Simulation summary

We ran DFT (LDA) on a free-standing 2D crystal of β-gallium selenide (P63/mmc, No. 194) (1 layer) and found that its ionisation energy is 6.1 eV. Experiment gives GaSe (P-6m2) an ionisation energy of 5.4 eV (ultraviolet photoemission in ultrahigh vacuum).

When the (100) surface of HgZn4Se4Te (Imm2) (8.4 Å film) is calculated with DFT (PBE), the ionisation energy is 5.4 eV.

We ran DFT (LDA) on the (001) surface of MgGeO2 (Pnma) (10.1 Å film) and found that its ionisation energy is 5.7 eV.

We ran DFT (PBEsol) on the (100) surface plane of HInO2 (Pmn21, No. 31) (10.0 Å film) and found that its ionisation energy is 6.5 eV.

We ran HSE06@PBE on a sheet of Li2ReCl6 (R-3) (1 layer) and found that its ionisation energy is 7.5 eV.

When a free-standing 2D crystal of ordered HfTe0.25S1.75 is calculated with revPBE, the ionisation energy is 5.7 eV.

When the (110) surface of MgCdSe2 (I-42d) (10.6 Å film) is calculated with DFT (r2SCAN), the ionisation energy is 6.3 eV.

When the (0001) surface of β-Ge3N4 (P63/m) (7.7 Å film) is calculated with revPBE+D3(BJ), the ionisation energy is 5.8 eV.